Calculated properties

| crystal | space group | case | functional | theoretical electronic band gap [eV] | experiment |
|---|---|---|---|---|---|
| KCaSbI6 (11-20) surface | P312 | 3.9 Å thin film | HSE06 | 2.50 | - |
| CsRbPtC2 (11-20) surface | P3m1 | 8.2 Å thin film | LDA | 0.57 | - |
| epsilon-In2S3 (11-20) surface | - | 13.1 Å thin film | PBEsol | 0.47 | bulk In2S3 (beta, tetragonal, I41/amd): band gap = 2.0 eV (single crystal, optical absorption) |
| GaAlSb2 | Pca21 | (110) surface, 10.6 Å film | HSEsol | 0.53 | - |